Calculated properties

Crystal	Space group	Case	observed	Functional	Volume [Å³ per atom]
tetragonal ordered Ge₀.₅Si₂.₅C	I-4, #82	-	-	r2SCAN	14.7
Zn4IrCu	I4/mmm	-	-	HSE06	16.7
orthorhombic PbHf	Cmcm, #63	-	-	HSE06	24.3
monoclinic ordered In₀.₂₅Al₀.₇₅P₀.₅Sb₀.₅	Cm, #8	+1% biaxial strain parallel to (001)	-	SevenNet-0 (machine-learned potential)	26.6
monoclinic ordered Ga₀.₅Al₀.₅BN₂	Pm, #6	-	-	SevenNet-0 (machine-learned potential)	8.4
hexagonal Li₂Ba₂SbBi	P-6m2, #187	-	-	rVV10	33.0
trigonal AlGa₂P₂As	P3m1, #156	+1.2% biaxial strain parallel to (0001)	-	GFN1-xTB (tight binding)	22.7
tetragonal Ge₁₃C	I-4m2, #119	-1% biaxial strain parallel to (001)	-	HISS	20.4
cubic Sc₆Mg₂C	Fm-3m, #225	-	-	MACE-MPA-0 (machine-learned potential)	22.0
Hf10ZnCd	I4/mmm	-	-	HSEsol	21.3
β-WSi₂	-	uniaxially strained by +0.8% along [11-20]	unstrained WSi2 (I4/mmm): volume 13.48 Å³/atom (diffraction)	SCAN	13.3
η-Hf3N2	R-3m	-	-	r2SCAN	13.9
V5S4	I4/m	-	volume 14.47 Å³/atom (diffraction)	r2SCAN	14.0
Ba2CuAu	P63/mmc	-	-	r2SCAN	38.3
BaRh2GeAs	I4mm	-1.5% biaxial strain in the (001) plane	-	HISS+SOC	20.9
tetragonal CdAlLa₂	P4/mmm, #123	-	-	LDA	26.6